First-principles data

Within r2SCAN+rVV10, NiN<sub>4</sub>H<sub>6</sub>O<sub>4</sub> (space group C2/m, no. 12) (under 6 GPa) is found to have a V/N of 7.3 Å³ per atom.
Within PET-OMat-S (machine-learned potential), W2MoSiC4 (space group P3m1) (-1% biaxial strain in the (0001) plane) is found to have a V/N of 12.1 Å³ per atom.
Within HSEsol, CrCoPt6 (space group P4mm) (-1% biaxial strain in the (001) plane) is found to have a net magnetic moment μ of 0.00 μB/atom.
Within GFN1-xTB (tight binding), W<sub>7</sub>Ta (space group C2/m, no. 12) (uniaxial strain ε = -1.6% along [100]) is found to have a V/N of 16.5 Å³ per atom.
Li2S (space group Pnma) was studied in PBEsol (remark: doubtful), where its lattice constant c equals 7.179 Å.
Within PET-OMat-S (machine-learned potential), fluorite NpO<sub>2</sub> is found to have a V/N of 13.1 Å³ per atom. In the lab, NpO2 (Fm-3m) shows a volume of 13.37 Å³/atom (diffraction).
Sc<sub>6</sub>SeTe<sub>8</sub> (space group P3m1, no. 156) (+2% (0001) biaxial strain, out-of-plane dimension fixed) was studied in r2SCAN+rVV10, where its calculated band gap equals 0.90 eV.
Within PBEsol+DMFT, AuPd4In (space group Cmmm) is found to have a largest long-lived d-shell local moment in the paramagnetic state of 0.013 μ_B, a largest instantaneous d-shell magnetic moment of 0.655 μ_B and a QP mass enhancement of 1.041.
Within r²SCAN, CuSiSbS (space group R3m, no. 160) is found to have a hole conductivity effective mass (directional harmonic mean) of 0.289 m_0 and a median optical transition energy of 3.813 eV.
Within PET-MAD-S 1.6 (machine-learned potential), WScO<sub>4</sub> (space group I4<sub>1</sub>/a, no. 88) (remark: without LO-TO splitting) is found to have a highest optical phonon frequency at Γ of 825 cm^-1.
Within PBEsol, SnCu (space group P6/mmm, no. 191) is found to have an enthalpy of formation of 0.03 eV per atom.
ReRb<sub>3</sub>O<sub>4</sub> (space group Imm2, no. 44) was studied in PBEsol, where its V/N equals 21.9 Å³ per atom.